First-principles data

Task: estimate the DFT (r2SCAN) result for Sc₂Cm₄O₉ (space group C2/m).
Answer: cell volume per atom 14 Å³/atom

Q: What does DFT (r2SCAN) give for ZrMn₂Si₂ (space group I4/mmm)?
A: The cell volume per atom is 14 Å³/atom.

Task: estimate the DFT (r2SCAN) result for Sr₂VSiO₆ (space group Fm-3m) (treated as non-magnetic).
Answer: cell volume per atom 11 Å³/atom

Task: estimate the DFT (r2SCAN) result for Ca₂NiGe (space group Cmcm).
Answer: cell volume per atom 21 Å³/atom

Task: estimate the DFT-PBE result for LaZnAs (space group P63/mmc).
Answer: cell volume per atom 23 Å³/atom

Q: What does DFT-PBE give for Cs₂Au₂Si (space group Fd-3m)?
A: The cell volume per atom is 36 Å³/atom.

Q: What does r2SCAN+rVV10 give for K₃Cu₃As₂ (space group R-3m)?
A: The cell volume per atom is 24 Å³/atom.

Task: estimate the hybrid DFT (HSE06) result for BeInAlTe4 (space group I-4).
Answer: cell volume per atom 31 Å³/atom

Task: estimate the DFT (r2SCAN) result for UCu₂P₂ (space group P-3m1).
Answer: cell volume per atom 17 Å³/atom

Q: What does DFT-PBE give for HfBe (space group Cmcm)?
A: The cell volume per atom is 16 Å³/atom.

Task: estimate the r2SCAN+rVV10 result for Ba₂CuSnO₅ (space group P4/mmm).
Answer: cell volume per atom 15 Å³/atom

Q: What does DFT (r2SCAN) give for ZrNi₃ (space group Pm-3m) (treated as non-magnetic)?
A: The cell volume per atom is 13 Å³/atom.
In the lab, ZrNi3 (P63/mmc) shows a volume of 13.27 Å³/atom (diffraction).

Task: estimate the r2SCAN+rVV10 result for Ac₃Au₃Sb₄ (space group I-43d).
Answer: cell volume per atom 28 Å³/atom

Q: What does DFT (r2SCAN) give for La₂Mn₄Si₃H₂ (space group I4/mmm)?
A: The cell volume per atom is 17 Å³/atom.

Q: What does DFT-PBEsol give for Ba2Mg14Al3 (space group R-3m)?
A: The cell volume per atom is 24 Å³/atom.

Task: estimate the DFT (r2SCAN) result for Sc2PtSi2 (space group C2/m).
Answer: cell volume per atom 17 Å³/atom

Task: estimate the DFT-PBE result for Rb₂NiCl₆ (space group Fm-3m).
Answer: cell volume per atom 28 Å³/atom

Task: estimate the r2SCAN+rVV10 result for ZrCl₃ (space group C2/m).
Answer: cell volume per atom 25 Å³/atom

Q: What does DFT (r2SCAN) give for Rb₃Ni₂O₄ (space group Cmcm)?
A: The cell volume per atom is 18 Å³/atom.

Task: estimate the DFT (r2SCAN) result for SrGaGe (space group P6₃/mmc).
Answer: cell volume per atom 25 Å³/atom

Q: What does DFT (r2SCAN) give for Zr₂Pt (space group Fd-3m)?
A: The cell volume per atom is 21 Å³/atom.

Q: What does DFT (r2SCAN) give for TlGeCl₃ (space group P6₃mc) (treated as non-magnetic)?
A: The cell volume per atom is 48 Å³/atom.

Task: estimate the DFT (r2SCAN) result for Mn₂PtAg₅B₂ (space group Pmmn).
Answer: cell volume per atom 14 Å³/atom

Q: What does hybrid DFT (HSE06) give for Cs₂SnI₂Cl₂ (space group I4/mmm)?
A: The cell volume per atom is 44 Å³/atom.

Task: estimate the DFT (r2SCAN) result for LaOs₂ (space group P6₃/mmc).
Answer: cell volume per atom 19 Å³/atom
Experiment gives LaOs2 (Fd-3m) a volume of 19.29 Å³/atom (diffraction).

Q: What does DFT (r2SCAN) give for rhombohedral perovskite LaNiO₃?
A: The cell volume per atom is 11 Å³/atom.
In experiments on LaNiO3 (R-3c), the volume is 11.30 Å³/atom (diffraction).

Task: estimate the r2SCAN+D4 result for PSBr₃ (space group Pnma).
Answer: cell volume per atom 34 Å³/atom

Q: What does DFT (r2SCAN) give for MnFeNi2 (space group P4/mmm)?
A: The cell volume per atom is 12 Å³/atom.

Q: What does hybrid DFT (HSE06) give for RbGaH2 (space group Pnma)?
A: The cell volume per atom is 20 Å³/atom.
When it is measured, the volume is 19.94 Å³/atom (298 K, diffraction).

Q: What does r2SCAN+U give for MnFe3F12 (space group C2/c)?
A: The cell volume per atom is 13 Å³/atom.

Task: estimate the r2SCAN+rVV10 result for PdBrF (space group P3m1).
Answer: cell volume per atom 20 Å³/atom

Q: What does hybrid DFT (HSE06) give for CaBe(CO₃)₂ (space group C222₁)?
A: The cell volume per atom is 14 Å³/atom.